* 8H-zinc sulphide: PET-OMAD-S (machine-learned potential) volume 19.2 Å³/atom; vs expt.: volume 19.71 Å³/atom (8-layer polytype, diffraction)
* GaBNAs [P-6m2]: r2SCAN+D3(BJ) volume 16.9 Å³/atom